First-principles data

| compound | symmetry | system | experiment | theory | remark | result |
|---|---|---|---|---|---|---|
| AlRhRuTi | P4mm, #99 | - | - | r2SCAN meta-GGA | - | lattice constant a 3.049 Å; lattice constant c 5.985 Å; density 8.321 g/cm³; mean distance to the nearest neighbour 2.607 Å; mean distance from Rh to its 14 nearest neighbours 2.809 Å |
| InSc$_3$N$_4$ | R-3m, #166 | - | - | DFT (PBEsol) | - | lattice constant a 3.207 Å; lattice constant c 31.10 Å; density 5.499 g/cm³; mean distance to the nearest neighbour 2.246 Å; shortest distance between two atoms 2.226 Å |
| CrNaSe$_2$ | R-3m, #166 | - | a = 3.708, c = 20.29 Å (CsCl2I type) | r2SCAN meta-GGA | - | lattice constant a 3.760 Å; lattice constant c 20.30 Å; density 4.668 g/cm³; mean distance to the nearest neighbour 2.666 Å; shortest distance between two atoms 2.567 Å |
| MgZnNF | P-6m2 | - | - | DFT (PBEsol) | - | lattice constant a 3.510 Å; lattice constant c 4.460 Å; density 4.282 g/cm³; mean distance to the nearest neighbour 2.027 Å; shortest distance between two atoms 2.027 Å |
| PtK$_4$GeF$_{12}$ | P-3m1, #164 | - | - | DFT (PBEsol) | - | lattice constant a 5.699 Å; lattice constant c 9.263 Å |
| alpha-SnO | P4/nmm, #129 | $\mathrm{N_{O}}$, 5% N doping | - | r2SCAN+D3(BJ) | - | lattice constant a 3.780 Å; lattice constant c 4.755 Å; mean distance from the doped site to its 4 nearest neighbours 2.159 Å; change in volume per atom -1.473 % |
| Cu$_3$AgO$_2$ | R-3m, #166 | - | - | r2SCAN meta-GGA | - | lattice constant a 5.670 Å; lattice constant c 9.127 Å |
| hexagonal-diamond Ge | P63/mmc | - | Ge (P63/mmc): a = 3.986, c = 6.577 Å (nanostructure, synchrotron X-ray diffraction); Ge (fcc, Fd-3m): density = 5.32 g/cm³ (293 K) | DFT (PBEsol) | - | lattice constant a 4.006 Å; lattice constant c 6.604 Å; density 5.257 g/cm³; mean distance to the nearest neighbour 2.457 Å; shortest distance between two atoms other than H 2.457 Å |
| ilmenite-type MnNiO3 | R-3 | - | a = 4.905 Å (ilmenite, 298 K) | DFT (PBE) | not the ground state | lattice constant a 4.959 Å; lattice constant c 13.66 Å |
| SrPd2As2 | I4/mmm | - | a = 4.383, c = 10.179 Å | DFT (PBE) | - | lattice constant a 4.446 Å; lattice constant c 10.38 Å; density 7.291 g/cm³; mean distance to the nearest neighbour 2.739 Å; shortest distance between two atoms 2.574 Å |
| HfSbCl | P3m1 | - | - | PBE+D3(BJ) | - | lattice constant a 3.257 Å; lattice constant c 7.540 Å; density 8.046 g/cm³; mean distance to the nearest neighbour 2.732 Å; mean spacing of the layers 7.540 Å |
| GaAlB$_4$N$_6$ | Pm, #6 | - | - | r2SCAN meta-GGA | - | lattice constant a 4.780 Å; lattice constant b 2.765 Å; lattice constant c 6.830 Å |
| ZnCdS$_2$ | P-4m2, #115 | $\mathrm{Al_{Cd}}$, 1 of 8 replaced | - | r2SCAN meta-GGA | - | lattice constant a 3.965 Å; lattice constant c 5.672 Å; mean distance from the doped site to its 4 nearest neighbours 2.292 Å; change in volume per atom -0.197 % |
| Al$_5$As$_3$Sb$_2$ | C2, #5 | - | - | DFT (PBE) | - | lattice constant a 13.23 Å; lattice constant b 5.931 Å; lattice constant c 9.363 Å; density 3.848 g/cm³; mean distance to the nearest neighbour 2.530 Å; β of the conventional cell 134.9 ° |
| MoSiC$_2$ | R3m, #160 | $\mathrm{Ga_{Si}}$, 1 of 7 replaced | - | DFT (PBE) | - | lattice constant a 3.148 Å; lattice constant c 16.62 Å; mean distance from the doped site to its 4 nearest neighbours 2.072 Å; change in volume per atom 1.394 % |
| InAs | P3m1, #156 | - | - | DFT (PBEsol) | - | lattice constant a 4.298 Å; lattice constant c 7.062 Å |
| MoTiS$_4$ | P-6m2, #187 | $\mathrm{Sc_{Mo}}$, 1 of 4 replaced | - | rev-vdW-DF2 | - | lattice constant a 3.307 Å; lattice constant c 11.88 Å; mean distance from the doped site to its 6 nearest neighbours 2.521 Å; change in volume per atom 2.137 % |
| Suzuki-type MnNa$_6$Cl$_8$ | - | $\mathrm{Mg_{Na}}$, 16.7% Mg doping | - | DFT (PBE) | - | lattice constant a 11.23 Å; mean distance from the doped site to its 6 nearest neighbours 2.609 Å; change in volume per atom -2.400 % |
| 1T-TiSe$_2$ | - | - | a = 3.537, c = 6 Å (C6 (CdI2 type), 298 K), density = 5.26 g/cm³ (hexagonal) | r2SCAN+D3(BJ) | - | lattice constant a 3.537 Å; lattice constant c 6.028 Å; density 5.232 g/cm³; mean distance to the nearest neighbour 2.546 Å; mean spacing of the layers 6.028 Å |
| TiHfSi$_2$ | Pmc2$_1$, #26 | - | - | DFT (PBE) | - | lattice constant a 3.719 Å; lattice constant b 5.143 Å; lattice constant c 6.748 Å; density 7.269 g/cm³; mean distance to the nearest neighbour 2.538 Å; shortest distance between two atoms 2.433 Å |
| Ga$_4$CdMgO$_8$ | F-43m, #216 | $\mathrm{Sn_{Ga}}$, 25% Sn doping | - | DFT (PBE) | - | lattice constant a 8.836 Å; mean distance from the doped site to its 6 nearest neighbours 2.158 Å; change in volume per atom 7.829 % |
| Si2CGe | R3m | - | - | DFT (PBE) | - | lattice constant a 3.558 Å; lattice constant c 17.76 Å; density 3.602 g/cm³; mean distance to the nearest neighbour 2.059 Å; shortest distance between two atoms 1.910 Å |
| AlInN$_2$ | P3m1, #156 | $\mathrm{O_{N}}$ (next to 1 Al and 3 In), with 25% oxygen and +1% equibiaxial strain parallel to (0001) in the ordered crystal's frame | - | DFT (PBEsol) | - | lattice constant a 3.340 Å; lattice constant c 5.556 Å; mean distance from the doped site to its 4 nearest neighbours 2.138 Å; change in volume per atom 2.756 % |
| zinc blende SiGe | - | $\mathrm{Bi_{Si}}$, 3.7% Bi doping | - | DFT (PBEsol) | - | lattice constant a 5.580 Å; mean distance from the doped site to its 4 nearest neighbours 2.673 Å; change in volume per atom 1.243 % |
| AgCuRu | I4mm, #107 | - | - | DFT (PBEsol) | - | lattice constant a 2.621 Å; lattice constant c 12.05 Å; density 10.93 g/cm³; mean distance to the nearest neighbour 2.613 Å; shortest distance between two atoms 2.610 Å |
| Sc$_2$SnTe$_4$ | R-3m, #166 | - | - | rev-vdW-DF2 | - | lattice constant a 4.218 Å; lattice constant c 41.70 Å |
| Al$_4$As$_3$P | P-43m, #215 | $\mathrm{Zn_{Al}}$, 1 of 16 replaced | - | DFT (PBE) | - | lattice constant a 5.676 Å; mean distance from the doped site to its 4 nearest neighbours 2.454 Å; change in volume per atom -0.102 % |
| δ′-Ti$_2$N | I4$_1$/amd, #141 | $\mathrm{C_{N}}$, 1 of 10 replaced | - | DFT (PBEsol) | - | lattice constant a 4.115 Å; lattice constant c 8.789 Å; mean distance from the doped site to its 6 nearest neighbours 2.069 Å; change in volume per atom 0.632 % |
| baddeleyite-type HfO$_2$ | - | - | a = 5.116, b = 5.172, c = 5.295 Å (on the paper's own axes) | DFT (PBEsol) | - | lattice constant a 5.077 Å; lattice constant b 5.160 Å; lattice constant c 5.244 Å |
| As | - | $\mathrm{P_{As}}$ in a sheet, 1 of 32 replaced | - | DFT (PBEsol) | doubtful: the cell's symmetry or starting geometry may have kept it from a lower structure | lattice constant a 3.684 Å; lattice constant b 4.425 Å; height between the outermost atoms 2.464 Å; change in area per atom -0.374 % |
| Ge$_2$Sb$_4$Se$_3$Te$_5$ | Cm, #8 | - | - | r2SCAN+rVV10 | - | lattice constant a 27.42 Å; lattice constant b 4.154 Å; lattice constant c 7.185 Å; density 6.139 g/cm³; mean distance to the nearest neighbour 2.896 Å; β of the conventional cell 94.95 ° |
| Ca2Ta2O7 | Fd-3m | - | a = 10.42 Å (pyrochlore) | DFT (PBEsol) | - | lattice constant a 10.42 Å; density 6.499 g/cm³; mean distance to the nearest neighbour 2.051 Å; mean distance from Ca to its 2 nearest neighbours 2.257 Å |